First-principles data

Crystal, Space group, Case, Functional, Remark, Result, measured
NbW2Mo, Imm2, "(010) surface, 4.5 Å film", rev-vdW-DF2, -, WF 4.69 eV, -
monoclinic SnGeSb4Se8, C2/m, -, PET-MAD-S 1.6 (machine-learned potential), doubtful: it includes the strain energy of another functional's geometry, formation energy per atom -0.25 eV/atom, -
orthorhombic Ge3SiO8, Pmmm, "gallium substituting for germanium (Ga_Ge) (site 3 of 3), 1-in-12 replacement", r²SCAN, -, lattice parameter a 2.831 Å; unit cell dimension b 6.170 Å; lattice parameter c 6.189 Å; average nearest-neighbor distance at the 6-coordinate dopant site 1.923 Å; relative change in volume per atom 0.625 %, -
LaAu2, -, "(110)-oriented slab, thickness: approx. 8 Å", GGA-PBEsol, -, WF 3.48 eV, -
HfSiO4, I41/amd, -, r²SCAN, doubtful, ρ 6.947 g/cc, "density 6.97 g/cm³ (hafnon, calculated from X-ray cell, synthetic)"
W2SSe3, P3m1, "neutral S-on-Se antisite (site 2 of 3), 24-atom cell, from the pure elements", GGA-PBE, doubtful: it includes the strain energy of another functional's geometry, ΔEf -0.54 eV, -
wurtzite MgO, P63mc, "neutral magnesium vacancy (V_Mg), calculated in a cell of 36 atoms", GGA-PBEsol, -, mean outward relaxation of the nearest neighbours around the defect 0.231 Å; displacement d_max of the most displaced host atom 0.318 Å, -
cubic CsKS(110), F-43m, d_slab = 10.9 Å, HSE06@PBE, -, calculated band gap Eg 2.64 eV, -
monoclinic YNbO4, P2/c, -, GGA-PBE, doubtful: it includes the strain energy of another functional's geometry, formation energy per atom -3.23 eV/atom, -
monoclinic GaAlS3(001), C2/m, d_slab = 13.8 Å, HSE06@PBE, -, calculated band gap Eg 2.36 eV, -
trigonal Cd2HgSe3, P3m1, -, HSE, -, calculated largest energy gap near the Fermi level 0.838 eV; calculated occupied-unoccupied gap 0.838 eV, -
rhombohedral Mg2TiGeO6, R3, "neutral titanium antisite on the magnesium site (Ti_Mg) (site 2 of 2), calculated in a cell of 40 atoms", r²SCAN, -, mean outward relaxation of the nearest neighbours around the defect -0.032 Å; displacement d_max of the most displaced host atom 0.075 Å, -
zincblende HgSe(110), -, d_slab = 8.9 Å, HSE, -, calculated band gap Eg 1.27 eV, bulk HgSe (F-43m): band gap 0.0 eV (zero-gap material)
triclinic Cd4ZnTe5, P1, -, B3LYP, -, calculated band gap Eg 1.93 eV, "Cd4ZnTe5 (alloy, F-43m): band gap 1.57 eV (300 K, optical transmission cut-on)"
triclinic Ge7Si5, P1, "arsenic substituting for germanium (As_Ge) (next to 3 Ge and 1 Si), 1-in-21 replacement", LDA, doubtful: it includes the strain energy of another functional's geometry, energy of substitution 0.61 eV, -
orthorhombic CoAuSi2, Pmn21, -, r²SCAN, -, formation energy per atom -0.03 eV/atom, -